Computed values

Calculations on BaCaHf2O6 (P4/mmm, tetragonal) (at 3 GPa) with PBE yield a cell volume per atom of 14.1 A^3/atom.
Calculations on MnFePtNi5 (Pmm2) with PET-OMat-S (machine-learned potential) yield a cell volume per atom of 11.9 A^3/atom.
Calculations on MgZn6O7 (C2/m, monoclinic) (uniaxially strained by +2.4% along [010]) with MACE-MPA-0+D3(BJ) (machine-learned potential) yield a cell volume per atom of 10.0 A^3/atom.
Calculations on KInSe2 (I-42d, tetragonal) (under biaxial strain of -1% in the (001) plane) with PBE yield a cell volume per atom of 34.6 A^3/atom. Measurements on unstrained KInSe2 (C2/c) find a volume of 31.17 Å³/atom (diffraction).
With r2SCAN, we obtain for Zr2Al (I4/mcm, tetragonal) a cell volume per atom of 21.0 A^3/atom.
Calculations on wurtzite indium(III) arsenide (P63mc, hexagonal) (at 3 GPa) with PET-MAD-S 1.6 (machine-learned potential) yield a cell volume per atom of 27.1 A^3/atom. Experimentally, InAs (F-43m) at ambient pressure has a volume of 27.79 Å³/atom (diffraction).
With MACE-MPA-0 (machine-learned potential), we obtain for MgCaO2 (Ama2) a cell volume per atom of 15.6 A^3/atom.
Calculations on Y4FeGa6Ge6 (Im-3m) with PBE yield a cell volume per atom of 18.9 A^3/atom.
With r2SCAN, we obtain for C15 MgZn2 (Fd-3m) (-2% biaxial strain in the (001) plane) a cell volume per atom of 15.6 A^3/atom. Experiment gives unstrained MgZn2 (P63/mmc) a volume of 16.23 Å³/atom (diffraction).
Calculations on PbCdTe2 (P4/mmm, tetragonal) with LAK yield a cell volume per atom of 33.9 A^3/atom.
With r2SCAN, we obtain for elemental antimony (P63/mmc, hexagonal) a cell volume per atom of 29.7 A^3/atom. In the lab, it shows a volume of 25.11 Å³/atom (diffraction).
With CHGNet 0.3.0 (machine-learned potential), we obtain for barium monoferrite (BaFe2S4) (uniaxially strained by +2% along [100]) a cell volume per atom of 21.1 A^3/atom.
With SevenNet-l3i5 (machine-learned potential), we obtain for Ti4TaGa4Al (C2/m) a cell volume per atom of 16.0 A^3/atom.
With MACE-MPA-0 (machine-learned potential), we obtain for MgZnO2 (Pmn21, orthorhombic) a cell volume per atom of 12.8 A^3/atom.
Calculations on Ga3PAsSb (P3m1) (+1.5% biaxial strain in the (0001) plane) with PBEsol yield a cell volume per atom of 24.2 A^3/atom.
Calculations on ZrRuCo5Ge6 (Cmm2, orthorhombic) (under biaxial strain of -3% in the (010) plane) with PBEsol yield a cell volume per atom of 12.7 A^3/atom.
With PBE, we obtain for Si2GeSn (P3m1) a cell volume per atom of 24.9 A^3/atom.
With RPBE, we obtain for NiCuIn (P3m1) a cell volume per atom of 15.5 A^3/atom.
With r2SCAN, we obtain for CdHgZn3S5 (R3m, rhombohedral) (under biaxial strain of +0.8% in the (0001) plane) a cell volume per atom of 22.1 A^3/atom.
With PBE+D3(BJ), we obtain for 3R-tungsten disulphide (uniaxially strained by +0.8% along [11-20]) a cell volume per atom of 17.4 A^3/atom. When unstrained WS2 (R3m) is measured, the volume is 17.74 Å³/atom (diffraction).
Calculations on Ge6SSe3Te2 (C2/m, monoclinic) (at 3 GPa) with r2SCAN yield a cell volume per atom of 22.2 A^3/atom.
Calculations on 3C-carborundum (uniaxially strained by +2% along [110]) with MEAM (force field) yield a cell volume per atom of 10.5 A^3/atom. In the lab, unstrained SiC (F-43m) shows a volume of 10.35 Å³/atom (diffraction).
Calculations on Ga2Se2Te (R3m, rhombohedral) with PBE+D3(BJ) yield a cell volume per atom of 23.0 A^3/atom. In experiments on Ga2Se2Te (I41md), the volume is 28.26 Å³/atom (diffraction).
With WC, we obtain for WMoO6 (P4mm, tetragonal) a cell volume per atom of 14.0 A^3/atom.